Simulation summary

r2SCAN+D4 predicts that Cd(OH)Cl (cadmium hydroxide chloride) (P6_3mc, No. 186) has an E_f of -1.32 eV per atom. In the lab, it shows a formation enthalpy of -119 kcal/mol, or -1.29 eV/atom (298 K).

r2SCAN+rVV10 gives Ba3H2I4 (P2_1/m, No. 11) an E_f of -1.59 eV per atom.

r2SCAN+U+rVV10 predicts that cubic perovskite thallium manganese trichloride has an E_f of -1.47 eV per atom.

r2SCAN+rVV10 gives RhIrI4Cl2 (C2, No. 5) an E_f of -0.45 eV per atom.

r²SCAN predicts that NaMgSb (P63mc) has an E_f of -0.60 eV per atom.

r²SCAN gives L12 ytterbium trialuminide an E_f of -0.39 eV per atom. Experiment gives it a formation enthalpy of -130 kJ/mol, or -0.337 eV per atom (give or take 0.021, by direct calorimetry).

r²SCAN gives Na2ZnGaH2 (R3m, No. 160) an E_f of -0.15 eV per atom.

r²SCAN gives Y3Zn4Te (R-3m, No. 166) an E_f of -0.74 eV per atom.

GGA-PBEsol gives CdSn5P4 (I4/m, No. 87) an E_f of 0.02 eV per atom.

r²SCAN predicts that LaAuO3 (Pnma) has an E_f of -1.99 eV per atom.

r²SCAN predicts that SrHF (P-62m) has an E_f of -2.43 eV per atom.

r2SCAN+D4 gives Sc2O3 (scandium sesquioxide) (R-3c, No. 167) an E_f of -3.88 eV per atom. When Sc2O3 (C-type, Ia-3) is measured, the formation enthalpy is -1906 kJ/mol, or -3.951 eV/atom.

HSE predicts that AlSbO4 (aluminium antimonate) (P2_12_12, No. 18) has an E_f of -2.11 eV per atom.

r²SCAN predicts that LaSiH (Cmcm, No. 63) has an E_f of -0.82 eV per atom.

optB86b-vdW gives Na2AuP (Cmcm) an E_f of -0.48 eV per atom.

r²SCAN predicts that Ca2Ga2As2S (P-3m1) has an E_f of -1.26 eV per atom.

r²SCAN gives CsSi4(SeH)3Se7 (R3, No. 146) an E_f of -0.52 eV per atom.

r²SCAN predicts that ZnBe2S3 (Imm2, No. 44) has an E_f of -1.12 eV per atom.

r²SCAN predicts that CuMg3O4 (Cmmm, No. 65) has an E_f of -2.37 eV per atom.

r²SCAN predicts that SrIn4P (Cmcm) has an E_f of -0.40 eV per atom.

r²SCAN predicts that CuScSe2 (C2/m) has an E_f of -1.29 eV per atom.

GGA-PBEsol gives LaCuS2 (P3m1, No. 156) an E_f of -1.38 eV per atom.

r²SCAN gives Ba4In2N (Cmmm, No. 65) an E_f of -0.57 eV per atom.

r2SCAN+D4 gives Si2AsH (Pnma, No. 62) an E_f of -0.03 eV per atom.

r2SCAN+rVV10 gives ZnInN (P4/nmm, No. 129) an E_f of 0.02 eV per atom.

r²SCAN predicts that BaLa2PdO5 (P4/mbm, No. 127) has an E_f of -2.90 eV per atom.

GGA-PBEsol gives Ti2Os (Cmcm, No. 63) an E_f of -0.51 eV per atom.

r²SCAN gives K2SeO3 (P-3) an E_f of -1.60 eV per atom. Experiment gives K2SeO3 (phase not stated) a formation enthalpy of -1.692 eV/atom (298 K).

r²SCAN predicts that K2GeF6 (potassium germanium fluoride) (P6_3mc, No. 186) has an E_f of -3.00 eV per atom. In experiments on K2GeF6 (P-3m1), the formation enthalpy is -2603 kJ/mol (298 K).

GGA-PBEsol predicts that MgIr4Al3 (P4/mmm, No. 123) has an E_f of -0.83 eV per atom.

r²SCAN gives AlO(OH) (aluminium oxide hydroxide) (Pmn2_1, No. 31) an E_f of -2.48 eV per atom. In experiments on AlO(OH) (boehmite, Cmcm), the formation enthalpy is -1000 kJ/mol (298 K).

rev-vdW-DF2 predicts that KSbO2 (C2/c, No. 15) has an E_f of -1.62 eV per atom.